Simulation summary

formula  symmetry  system  functional  remark  result  experimental value
HfNbO4  Cmmm  -  PBE  doubtful: it includes the strain energy of another functional's geometry  total energy with respect to the P-4m2 structure -72.38 meV/atom  -
HfTe2  P-3m1  -  PBE+D3(BJ)  -  V/N 28.5 Å³ per atom  -
monoclinic AlB₄N₄P  Cm  external pressure of 2.5 GPa  HSE06@PBE  -  calculated band gap Eg 1.34 eV  -
rhombohedral ordered InP₀.₅Sb₀.₅  R3m  external pressure of 2 GPa  optB88-vdW  doubtful  mean density of states in a window of roughly ±0.2 eV centred on EF 0.060 states/eV per atom  -
monoclinic Ta₅WN₆  C2/m  -  MACE-MPA-0 (machine-learned potential)  -  bulk modulus 400 GPa  -
tetragonal HfPbO₃  I4/mcm  -  LDA  doubtful: it includes the strain energy of another functional's geometry  total energy with respect to the Imma structure 3.47 meV/atom  -
ScY2AlN4  Cmmm  -  vdW-DF-cx  without LO-TO splitting  highest optical phonon frequency at Γ 665 cm⁻¹  -
orthorhombic Rh₃Ir₃HfAs₄  Amm2  (100)-plane biaxial strain: +2%  MACE-MPA-0 (machine-learned potential)  -  strain energy 5.786 meV/atom; direction-averaged in-plane stress σip (positive for tension) 2.702 GPa  -
tetragonal SnZrPb₂O₆  I4mm  ε_biax = +1% in the (001) plane, all other strains zero  r2SCAN+rVV10  -  calculated band gap Eg 2.71 eV  -
SbB3N4  Pmm2  -  r2SCAN  -  mean density of states in a window of roughly ±0.2 eV centred on EF 0.205 states/eV per atom  -
SbNbO4  Pna21  +1% biaxial strain in the (001) plane  r2SCAN  -  calculated direct band gap 3.166 eV  unstrained SbNbO4 (Pna21): band gap 3.1 eV (powder, diffuse reflectance)
tetragonal Al₁₂MoTaTi₂  P4/mmm  -  PET-OMat-S (machine-learned potential)  -  softest optical mode frequency at q = 0 (negative if unstable) 72.67 cm⁻¹  -
tetragonal ordered Hf₀.₅Zr₀.₅O₂  P4/mmm  -  LDA  -  softest optical mode frequency at q = 0 (negative if unstable) -204.7 cm⁻¹; one-third of the trace of the high-frequency dielectric tensor 5.602; direction-averaged n(0) 2.367; signed birefringence (nε − nω) 0.000  -
monoclinic Co₂PdPbO₄  P2/m  -  PET-OMat-S (machine-learned potential)  -  V/N 11.7 Å³ per atom  -
hexagonal ordered Sn₁.₅Ge₀.₅C  P6₃mc  -  PET-OMat-S (machine-learned potential)  -  polycrystalline shear modulus in the Voigt-Reuss-Hill approximation 35.30 GPa; Hill-averaged Young's modulus 91.48 GPa; elastic constant C11 114.5 GPa; elastic constant C12 39.16 GPa; elastic constant C13 59.82 GPa; elastic constant C33 134.6 GPa  -
trigonal NbTa₂N₃  P3  -1.6% uniaxial deformation along [11-20]  PBEsol  -  strain energy 4.113 meV/atom; uniaxial stress (tension positive) -7.030 GPa  -
rhombohedral GaScO₃  R32  -  PBEsol  -  a-axis length 5.142 Å; cell length c 13.90 Å; mass per unit volume 5.093 g/cc; avg. NN distance rNN 1.990 Å  -
rhombohedral MnCdO₂  R-3m  -  LAK  not the ground state  magnetic moment 1.25 Bohr magnetons per atom  -
rhombohedral ZnPbSe₂  R-3m  -  PET-MAD-S 1.6 (machine-learned potential)  -  formation energy -0.58 eV per atom  -
trigonal ordered In₀.₇₅Ga₀.₂₅Te₀.₅Se₀.₅  P3m1  -0.8% uniaxial deformation along [11-20]  SevenNet-l3i5+D3(BJ) (machine-learned potential)  -  strain energy 0.195 meV/atom; uniaxial stress (tension positive) -0.250 GPa  -
HfPtS4  P2/m  -0.75% biaxial strain in the (100) plane  r2SCAN+D3(BJ)  -  maximum first-shell bond length around hafnium 2.525 Å; lattice strain perpendicular to the (100) planes 0.638 %  -
tetragonal WO₃  P4/nmm  -  r2SCAN  -  V/N 13.9 Å³ per atom  volume 13.83 Å³/atom (diffraction)
YScGa2O6  P-3m1  +3% biaxial strain in the (10-10) plane  r2SCAN  -  conduction-band effective mass 0.36 mₑ  -
rhombohedral ordered Cd₀.₄Zn₀.₆S₀.₈Se₀.₂  R3m  external pressure of 0.5 GPa  r2SCAN  -  volumetric change -0.724 %  -
orthorhombic ordered In₀.₅Al₀.₅N  Pna2₁  -  LAK  doubtful: it includes the strain energy of another functional's geometry  formation energy -0.88 eV per atom  -
monoclinic NbHf₃C₂N₂  Cm  -4.5% uniaxial deformation along [001]  PBE  -  mean density of states in a window of roughly ±0.2 eV centred on EF 0.287 states/eV per atom; strain energy 33.28 meV/atom; uniaxial stress (tension positive) -20.14 GPa  -
L12 Ni3Ge  Pm-3m  -  PBE+rVV10L  doubtful: it includes the strain energy of another functional's geometry  formation energy -0.30 eV per atom  formation enthalpy -117 kJ/mol, or -0.303 eV/atom
InAl2Sb2As  P3m1  -  PBEsol  -  elastic constant C33 102.9 GPa; elastic constant C44 24.28 GPa  -
tetragonal InNi₂Eu₂  P4/mbm  -  PBE+U  -  magnetic moment 2.81 Bohr magnetons per atom  -
cubic SnCu₂Ag  F-43m  -  optB88-vdW  -  mean density of states in a window of roughly ±0.2 eV centred on EF 0.229 states/eV per atom; average electron speed at the Fermi level 11.32 10⁵ m/s  -
trigonal SnGe₂C  P3m1  -  MACE-MPA-0 (machine-learned potential)  doubtful: it includes the strain energy of another functional's geometry  formation energy 0.48 eV per atom  -
cubic Ni₄WTi  F-43m  -  PET-OMat-S (machine-learned potential)  -  V/N 12.3 Å³ per atom  -